Simulation summary

According to HSEsol, K2AgTaSe4 (Fddd) has a volume per atom of 30.0 Å^3/atom.

At the DFT (PBE) level, L10 TiGa shows a volume per atom of 15.8 Å^3/atom.

Measurements on CrNiAs (P-62m) find a volume of 13.09 Å³/atom (diffraction). According to r2SCAN+rVV10, CrNiAs (P-62m) has a volume per atom of 13.3 Å^3/atom.

At the r2SCAN+rVV10 level, AlHSe (P21/c) shows a volume per atom of 16.8 Å^3/atom.

At the DFT (r2SCAN) level, CsMoCl6 (R-3m) shows a volume per atom of 30.4 Å^3/atom.

At the DFT (r2SCAN) level, KCuCd3S4 (Cm) shows a volume per atom of 24.2 Å^3/atom.

According to DFT (r2SCAN), ScPdIn2 (Cmcm) has a volume per atom of 20.5 Å^3/atom.

At the DFT (r2SCAN) level, Pt4Sb3TeCl (Pm) shows a volume per atom of 27.6 Å^3/atom.

Experiment gives YN (Fm-3m) a volume of 14.50 Å³/atom (diffraction). According to DFT (PBE), rock-salt YN (Fm-3m) has a volume per atom of 14.8 Å^3/atom.

In experiments on Nb2O5 (C2/c), the volume is 11.91 Å³/atom (diffraction). At the DFT (PBE) level, B-niobium pentoxide (no spin) shows a volume per atom of 12.5 Å^3/atom.

According to DFT (r2SCAN), Cs4GeO4 (P-421c) has a volume per atom of 25.5 Å^3/atom.

At the DFT (r2SCAN) level, Li2Ag2SiSe4 (Ccce) shows a volume per atom of 26.4 Å^3/atom.